## Sr3Co4Ge4 (space group I-43m)
r2SCAN results
density: 6.22 g/cm³
cohesive energy: 3.96 eV/atom
states at Fermi level: 0.271 per eV per atom

## Zr2RuRhSb2 (space group P-4m2)
r2SCAN results
calculated band gap: 0.00 eV

## PdAsP (space group Cc)
HSE06 results
calculated least direct gap: 1.23 eV

## Zr3Ni3Sb4 (space group I-43d), without spin polarization
r2SCAN results
volume: 18.8 Å³/atom
measured: Zr3Ni3Sb4 (I-43d): volume = 18.60 Å³/atom (295 K, diffraction)